AlWMo (space group I4mm, tetragonal) / r2SCAN+SOC / volume per atom 15.5 Å³/atom
CdHg4Se4Te (space group I-4m2) / DFT (r2SCAN) / volume per atom 30.5 Å³/atom
SrCO₃ (space group R3m, rhombohedral), +2% uniaxial strain along [1-100] / hybrid DFT (HSE06) / volume per atom 13.2 Å³/atom; vs experimental value: unstrained SrCO3 (Pnma): volume 12.76 Å³/atom (diffraction)
ScYNa₂Te₄ (space group P2/m, monoclinic) / hybrid DFT (HSE06) / volume per atom 30.3 Å³/atom
ZrBi₂BaO₆ (space group R3̄, rhombohedral), at 1.5 GPa / WC / volume per atom 17.0 Å³/atom
HgAs2O6 (space group P-31m) / PET-OMat-S (machine-learned potential) / volume per atom 12.1 Å³/atom; vs experimental value: volume 11.28 Å³/atom (293 K, diffraction)
Sn₅S₂Se₂Te (space group R3m, rhombohedral), -1.2% biaxial strain in the (10-10) plane / HSE03 (remark: doubtful: the cell's symmetry or starting geometry may have kept it from a lower structure) / volume per atom 27.0 Å³/atom
Ir₃Nb₂Mg (space group P4/mmm, tetragonal) / mBEEF / volume per atom 15.2 Å³/atom